First-principles data

When a 2D sheet of InS (keeping the InSe lattice) is calculated with PBEsol (remark: without LO-TO splitting), the highest zone-center phonon is 266 cm-1.

When SnSi3 (space group No. 115) (+2.25% [110] uniaxial strain) is calculated with PET-OMat-S (machine-learned potential) (remark: without LO-TO splitting), the highest zone-center phonon is 439 cm-1.

We ran PBEsol on CdHgSTe (space group P3m1) (-2% biaxial strain in the (0001) plane) (remark: without LO-TO splitting) and found that its highest zone-center phonon is 261 cm-1.

We ran MACE-MPA-0 (machine-learned potential) on a 2D sheet of HfSe3 (keeping the HfTe3 lattice) (remark: without LO-TO splitting) and found that its highest zone-center phonon is 261 cm-1.

When sulvanite-type Cu3NbS4 is calculated with AM05+U (remark: without LO-TO splitting), the highest zone-center phonon is 440 cm-1. In the lab, it shows a highest zone-centre phonon of 440 cm⁻¹ (infrared reflectivity).

We ran r²SCAN on InGaO3 (space group No. 161) (remark: without LO-TO splitting) and found that its highest zone-center phonon is 657 cm-1.

When ZrTi3S8 (space group No. 115) is calculated with PBEsol (remark: without LO-TO splitting), the highest zone-center phonon is 383 cm-1.

When ScLa2InO6 (space group No. 146) is calculated with MACE-MPA-0 (machine-learned potential) (remark: without LO-TO splitting), the highest zone-center phonon is 601 cm-1.

We ran MACE-MPA-0+D3(BJ) (machine-learned potential) on Pb3ZrTi2O9 (space group No. 6) (remark: without LO-TO splitting) and found that its highest zone-center phonon is 824 cm-1.

When TaNb2P3 (space group No. 139) is calculated with PET-OMAD-S (machine-learned potential) (remark: without LO-TO splitting), the highest zone-center phonon is 404 cm-1.

When cubic InP (space group No. 216) (-4.5% biaxial strain parallel to (001)) is calculated with SCAN (remark: without LO-TO splitting), the highest zone-center phonon is 321 cm-1. Experiment gives unstrained InP (zincblende, F-43m) a highest zone-centre phonon of 308.2 cm⁻¹ (4.2 K, quoted from earlier work).

We ran LDA on GaSBr (space group No. 59) (remark: without LO-TO splitting) and found that its highest zone-center phonon is 347 cm-1.

We ran PET-OMAD-S (machine-learned potential) on Ti2P4Te (space group No. 187) (remark: without LO-TO splitting) and found that its highest zone-center phonon is 494 cm-1.

When NiAs-type TiAs (space group No. 194) (biaxially strained by +1.6% in the (0001) plane, cell otherwise fixed) is calculated with PBE (remark: without LO-TO splitting), the highest zone-center phonon is 255 cm-1.

When NbSn3S8 (space group R-3m) is calculated with PBE (remark: without LO-TO splitting), the highest zone-center phonon is 328 cm-1.

We ran PBE on InAlO3 (space group No. 161) (remark: without LO-TO splitting) and found that its highest zone-center phonon is 656 cm-1.